Lattice constant a: calculated and measured

PrMnSi (P4/nmm): calculated: GGA-PBEsol 3.923 Å | measured: 4.124 Å
NbCo2Sn (Fm-3m): calculated: r²SCAN 6.16 Å | measured: 6.146 Å (AlCu2Mn type, powder); 6.153 Å (diffraction)
Sr3CdIrO6 (R-3c): calculated: LDA 9.409 Å | measured: 9.657 Å (powder)
P-Cu2WS4: calculated: PBE+D3(BJ) 5.379 Å | measured: 5.415 Å (powder XRD); 5.424 Å (powder, X-ray diffraction)